Computed values

| crystal | space group | case | functional | result | experimental value |
|---|---|---|---|---|---|
| LiCaPb | P-6m2 | - | DFT (r2SCAN) | enthalpy of formation -0.6 eV per atom | - |
| Cl6CsTc | R-3, no. 148 | - | r2SCAN+rVV10 | enthalpy of formation -1.3 eV per atom | - |
| KNiO2 | Pna21, no. 33 | - | r2SCAN+U | highest magnetic moment on any atom 1.80 Bohr magnetons; net magnetization 0.00 T; min(E_non-FM) − E_FM -186.1 meV per magnetic atom | - |
| thallium metaniobate (TlNbO3) | C2/m, no. 12 | - | DFT (r2SCAN) | volumetric mass density 6.86 g/cm³; E_hull (compound itself excluded from the hull) -31 meV atom⁻¹; cohesion energy 5.73 eV per atom | - |
| ordered Sn0.25Si0.75S2 | P1, no. 1 | start: r²SCAN | G0W0 from r2SCAN | lowest direct QP gap from one-shot GW starting from r2SCAN 4.26 eV; offset of the smallest direct gap above the band gap in G0W0 starting from r2SCAN 0.05 eV | - |
| HfO3Tl2 | Cmcm, no. 63 | - | DD-r2SCANH with spin-orbit coupling | calculated band-gap energy 3.2 eV | - |
| BaHgTl | P63/mmc, no. 194 | - | DFT (r2SCAN) | atomic volume 33 Å³/atom | - |
| H6Li2O6Pt | C2, no. 5 | - | hybrid DFT (HSE06) | calculated minimum direct energy gap 4.13 eV | - |
| Mg13Nd3 | R3m, no. 160 | - | DFT (PBE) | atomic volume 26 Å³/atom | - |
| CsHfO3Tl | Cmcm, no. 63 | - | DD-r2SCANH with spin-orbit coupling | calculated band-gap energy 5.1 eV | - |
| AgF4In | I41/amd, no. 141 | - | DFT (r2SCAN) | volumetric mass density 6.31 g/cm³; cohesion energy 3.65 eV per atom | - |
| Hf2NiBe | Amm2 | - | DFT (r2SCAN) | atomic volume 16 Å³/atom | - |
| CoF6KRb2 | P4/m, no. 83 | - | r2SCAN+U | atomic volume 17 Å³/atom | - |
| vanadium(IV) fluoride (VF4) | Cmce, no. 64 | - | r2SCAN+U+rVV10 | enthalpy of formation -3.0 eV per atom | VF4 (P21/c): formation enthalpy -335.4 kcal/mol (298 K) |
| Cl12Mg3W2 | P-31m, no. 162 | - | r2SCAN+U | atomic volume 25 Å³/atom | - |
| manganese monosulfide (MnS) | P63/mmc, no. 194 | - | DFT (r2SCAN) | highest magnetic moment on any atom 4.24 Bohr magnetons; net magnetization 0.00 T; min(E_non-FM) − E_FM -220.9 meV per magnetic atom | MnS (α, Fm-3m): ordered moment 5 μB (for Mn, 4.2 K) |
| I6Rb2ScTl | Fm-3m, no. 225 | - | HSEsol | atomic volume 46 Å³/atom | - |
| KAg3O2 | R-3m | - | DFT (r2SCAN) | volumetric mass density 5.30 g/cm³; E_hull (compound itself excluded from the hull) 67 meV atom⁻¹; cohesion energy 2.98 eV per atom | - |
| La2MnN3 | Immm, no. 71 | - | hybrid DFT (HSE06) | atomic volume 15 Å³/atom | - |
| AlMn4Y3Zn | C2/m, no. 12 | - | r2SCAN+rVV10 | DOS at E_F 0.64 per eV per atom | - |
| Cs2NiSb2 | Cmcm, no. 63 | - | DFT (r2SCAN) | calculated band-gap energy 0.7 eV | - |
| Fe5RhSi2 | P-4m2, no. 115 | - | DFT (r2SCAN) | energy difference ΔE = E(AFM) − E(FM) with both states in the same structure 104.7 meV per magnetic atom; change in E_AFM − E_FM per 1% volume expansion -1.19 meV per magnetic atom; volume change on going from antiparallel to parallel spin order -0.54 %; ratio of local moment magnitudes in the ferromagnetic state to those in the antiferromagnetic state 1.01 | - |
| Te | I4/mmm | - | DFT (PBE) | atomic volume 33 Å³/atom | Te (P3121): volume 34.00 Å³/atom (diffraction) |
| barium orthoplumbate (Ba2PbO4) | P42/ncm, no. 138 | - | DFT (r2SCAN) | enthalpy of formation -2.2 eV per atom | - |
| Bi2Zr5S13 | R-3m | - | hybrid DFT (HSE06) | calculated minimum direct energy gap 1.48 eV | - |
| AgPbIrF6 | P312 | - | DFT (r2SCAN) | volumetric mass density 7.07 g/cm³; E_hull (compound itself excluded from the hull) 59 meV atom⁻¹; cohesion energy 3.79 eV per atom | - |
| Fe2LiP2Sc | Pmn21, no. 31 | - | DFT (r2SCAN) | highest magnetic moment on any atom 2.63 Bohr magnetons; net magnetization 0.00 T; magnitude of the spin polarization at the Fermi level 0.0 %; min(E_non-FM) − E_FM -71 meV per magnetic atom | - |
| CsRbAu2O2 | Fmm2 | - | DFT (r2SCAN) | calculated band-gap energy 1.7 eV | - |
| Na2NiO4Ti | Pmma, no. 51 | element: Na | DFT (r2SCAN) | hull distance of the fully Na-depleted structure 151 meV atom⁻¹ | - |
| CoNi2O4 | Pmma, no. 51 | - | r2SCAN+U | enthalpy of formation -1.1 eV per atom | - |
| MnO | P63/mmc | transition: Néel | r2SCAN+U fit to orders, Monte Carlo | T_N from exchange constants fitted to spin-configuration energies 158 K | MnO (Fm-3m): Néel temperature 118 K (by neutron diffraction, on a single crystal) |
| Fe2O7Sr4 | C2/m, no. 12 | - | r2SCAN+U | volumetric mass density 5.14 g/cm³; E_hull (compound itself excluded from the hull) 26 meV atom⁻¹ | - |